Calculated properties

MEAM (force field) run on aluminum nitride (AlN) (F4̄3m), uniaxial strain ε = +1.5% along [111] finished: mean atomic volume = 10.5 A^3/atom; vs measured: unstrained AlN (P63mc): volume 10.43 Å³/atom (diffraction)
SevenNet-l3i5 (machine-learned potential) run on cesium hexafluoroarsenate (CsAsF₆) (R3̄) finished: mean atomic volume = 19.3 A^3/atom
LDA run on HfNbV2O8 (P2/m), +1.5% biaxial strain in the (001) plane finished: longest Hf bond length in the first coordination shell = 2.076 Å, (001) out-of-plane strain = -2.074 %
vdW-DF2 run on Nb₂RuPt (P4/mmm) finished: mean atomic volume = 17.5 A^3/atom
PBEsol+D3(BJ) run on InAl3P4 (Pm), at 1.5 GPa finished: calculated electronic band gap = 1.43 eV
optB88-vdW run on B2 IrAl (Pm-3m), at 4 GPa finished: mean atomic volume = 13.7 A^3/atom
PBE+D4 run on Ga₃NAs₂ (P3m1), uniaxial strain ε = -0.5% along [0001] finished: average DOS within approximately ±0.2 eV of the Fermi level = 0.103 states/eV per atom
SevenNet-l3i5 (machine-learned potential) run on InLi7O4 (Pmmm) finished: lowest q = 0 optical phonon frequency ν_opt (minus sign if imaginary) = -122.0 cm⁻¹
PET-OMat-S (machine-learned potential) run on AgFeGa₄Se₈ (C2) finished: lowest q = 0 optical phonon frequency ν_opt (minus sign if imaginary) = 41.68 cm⁻¹
PBE+D3(BJ) run on BiSb3Te6 (Cm), +2% biaxial strain in the (001) plane, other dimensions held (remark: doubtful: the k-mesh, or the interpolation on it, may be too coarse) finished: average DOS within approximately ±0.2 eV of the Fermi level = 0.056 states/eV per atom
PBE+D3(BJ) run on GaSbSeTe2 (R3m) finished: crystallographic density Dx = 6.466 g/cm3, mean nearest-neighbour (NN) spacing = 2.845 Å, unit cell dimension a = 4.051 Å, c-axis lattice parameter = 28.49 Å, ⟨d⟩ from the Ga site to its 6 NNs = 2.791 Å
GGA-PBEsol run on manganese telluride (MnTe) (P6₃/mmc), biaxially strained by +1.5% in the (112̄0) plane finished: mean atomic volume = 21.9 A^3/atom; vs measured: unstrained MnTe (P63/mmc): volume 25.20 Å³/atom (diffraction)
PET-OMAD-S (machine-learned potential) run on Sn2GeSi (R3m), -3% uniaxial strain along [0001] finished: mean atomic volume = 27.3 A^3/atom
GGA-PBE run on SnGeTeSe (P1) finished: mean atomic volume = 29.5 A^3/atom
GGA-PBE run on Cd₃SeTe₂ (P3̄m1), at 1 GPa finished: calculated electronic band gap = 0.00 eV
GGA-PBEsol run on AuCu3-type YIn3 (Pm-3m) finished: mean atomic volume = 23.8 A^3/atom; vs measured: volume 24.33 Å³/atom (diffraction)
r²SCAN run on L1₁-ordered PtCu, biaxially strained by +1% in the (0001) plane finished: (0001) out-of-plane strain = -0.854 %
LDA run on WSSe (P3m1), biaxially strained by +2.4% in the (0001) plane finished: hole conductivity effective mass (directional harmonic mean) = 0.696 m_0
GGA-PBE run on wurtzite GaAs (P63mc) (remark: doubtful: it includes the strain energy of another functional's geometry) finished: energy relative to zinc blende = 12.97 meV/atom
HSE06@PBE run on InAlN2 (Pmc21), +2.4% biaxial strain in the (001) plane finished: calculated electronic band gap = 2.23 eV; vs measured: Al0.5In0.5N (alloy, wurtzite, P63mc): optical gap 2.56 eV (film, sputtered on sapphire, degenerate n-type 10^20-10^21 cm-3, Burstein-Moss shifted)
HSE06@PBE run on ordered Mg₀.₃₇₅Cd₀.₃₇₅Zn₀.₂₅S (C2/m), at 4.5 GPa finished: calculated minimum direct band gap = 2.012 eV
r²SCAN run on MnCo₂Ga (Fm3̄m), lattice fixed to that of MnCo₂Sb (remark: doubtful) finished: aggregate compressional wave velocity VP = 3.976 km/s, polycrystalline shear wave velocity = 2.607 km/s, θD from elastic constants = 358.7 K; vs measured: unstrained MnCo2Ga (L21 full Heusler, Fm-3m): Debye temperature 360 K (single crystal, calorimetric, specific heat)
GGA-PBEsol run on ordered Rb₀.₅K₀.₅PbI₃ (P4/mmm) finished: crystallographic density Dx = 4.425 g/cm3, mean nearest-neighbour (NN) spacing = 3.380 Å, unit cell dimension a = 6.249 Å, c-axis lattice parameter = 12.50 Å, ⟨d⟩ from the Rb site to its 12 NNs = 4.433 Å
MACE-MPA-0 (machine-learned potential) run on BeCo2Ge (Fm-3m) finished: mean atomic volume = 10.3 A^3/atom
MACE-MPA-0 (machine-learned potential) run on ordered Cd₀.₂₅Mg₀.₇₅O (Pm) finished: incompressibility = 97 GPa
GGA-PBEsol run on RuAg (R-3m) (remark: doubtful) finished: E_f = 0.57 eV per atom
GGA-PBEsol run on paraelectric lithium niobate (remark: doubtful: it includes the strain energy of another functional's geometry) finished: E_f = -2.61 eV per atom; vs measured: LiNbO3 (hexagonal, R3c): formation enthalpy -1365.2 kJ/mol (298 K)
GGA-PBE run on cubic lithium bismuthide, biaxially strained by -1.2% in the (001) plane (remark: without LO-TO splitting) finished: maximum zone-center phonon frequency (no LO-TO splitting) = 325 cm⁻¹
GGA-PBE run on Nb2CrSi6 (C222) finished: mean atomic volume = 13.9 A^3/atom
LDA run on MgSnO₂ (P3m1) finished: mean atomic volume = 14.9 A^3/atom
GGA-PBE run on Ti11VO24 (Pmm2) finished: crystallographic density Dx = 3.427 g/cm3, mean nearest-neighbour (NN) spacing = 1.868 Å, unit cell dimension a = 7.508 Å, b = 9.054 Å, c-axis lattice parameter = 6.853 Å, mean first-shell distance at the Ti site = 2.178 Å
GGA-PBE run on L10 manganese aluminum finished: mean atomic volume = 13.2 A^3/atom